First-principles data

With DFT-r2SCAN, we obtain for intermetallic NbIr<sub>3</sub>Au<sub>2</sub> (P-3m1, No. 164) a volume of 15.7 Å³ per atom.
Calculations on the strontium magnesium arsenide SrMg<sub>2</sub>As<sub>2</sub> (Pnma, No. 62) with DFT-r2SCAN yield a volume of 25.0 Å³ per atom.
Calculations on the rhodium tin antimonide RhSnSb (F-43m, No. 216) with DFT-r2SCAN yield a volume of 21.8 Å³ per atom.
With r²SCAN+U, we obtain for O32 Si1 Ti15 (P1, No. 1) a volume of 11.3 Å³ per atom.
Calculations on C14 LuMg<sub>2</sub> (P6<sub>3</sub>/mmc, No. 194) with DFT-r2SCAN yield a volume of 24.7 Å³ per atom.
Calculations on the vanadium iron boride V<sub>7</sub>FeB<sub>8</sub> (Pmm2, No. 25) with DFT-r2SCAN yield a volume of 8.9 Å³ per atom.
With DFT-HSE06, we obtain for O3-sodium cobalt oxide (R-3m, No. 166) a volume of 9.3 Å³ per atom.
With DFT-r2SCAN, we obtain for the hafnium zirconium indium nitride Hf<sub>2</sub>ZrIn<sub>2</sub>N<sub>2</sub> (R-3m, No. 166) a volume of 16.6 Å³ per atom.
Calculations on orthorhombic yttrium molybdate (Pbcn, No. 60) with DFT-r2SCAN yield a volume of 20.9 Å³ per atom. As measured, Y2Mo3O12 (P-421m) has a volume of 16.54 Å³/atom (293 K, diffraction).
With r²SCAN+rVV10, we obtain for the cesium copper vanadium telluride Cs<sub>2</sub>CuVTe<sub>4</sub> (C2/c, No. 15) (ISPIN = 1) a volume of 36.0 Å³ per atom.
Calculations on C1 S2 Sn1 V2 (P-3m1, No. 164) with DFT-r2SCAN yield a volume of 15.2 Å³ per atom.
With DFT-r2SCAN, we obtain for Ca1 Ga1 Ge1 O6 Y1 (Pm, No. 6) a volume of 10.7 Å³ per atom.
With r²SCAN+rVV10, we obtain for C1 Li1 N2 Na2 (P4/nmm, No. 129) a volume of 15.8 Å³ per atom.
Calculations on Ba1 Cu1 La1 O6 Ti1 (P4/mmm, No. 123) with r²SCANh yield a volume of 12.1 Å³ per atom.
With r²SCAN+rVV10, we obtain for rock-salt tin telluride (Fm-3m, No. 225) (ISPIN = 1) a volume of 31.7 Å³ per atom. In the lab, SnTe (Fm-3m) shows a volume of 31.55 Å³/atom (diffraction).
Calculations on CoBe4Si (F-43m) with DFT-r2SCAN yield a volume of 8.3 Å³ per atom.
With r²SCAN+D4, we obtain for Cl1 Sc1 Se1 (Pmmn, No. 59) a volume of 24.9 Å³ per atom.
With DFT-PBEsol, we obtain for BaYS2 (R-3m) a volume of 24.9 Å³ per atom.
With DFT-r2SCAN, we obtain for intermetallic KCu<sub>14</sub>Ag<sub>3</sub> (P-3m1, No. 164) a volume of 16.6 Å³ per atom.
Calculations on the cobalt manganese oxide Co<sub>2</sub>Mn<sub>4</sub>O<sub>11</sub> (C2/c, No. 15) with r²SCAN+U yield a volume of 9.0 Å³ per atom.
Calculations on N31 P1 Pm32 (Cm, No. 8) with DFT-r2SCAN yield a volume of 16.8 Å³ per atom.
With r²SCAN+rVV10, we obtain for the iron zirconium ruthenium telluride FeZr<sub>3</sub>Ru<sub>2</sub>Te<sub>3</sub> (Imm2, No. 44) a volume of 19.9 Å³ per atom.
With DFT-r2SCAN, we obtain for ordered TiCuGe<sub>0.5</sub>Si<sub>0.5</sub> (I4mm, No. 107) a volume of 14.1 Å³ per atom.
With DFT-r2SCAN, we obtain for the niobium osmium silicide NbOsSi<sub>2</sub> (Pbam, No. 55) a volume of 14.5 Å³ per atom.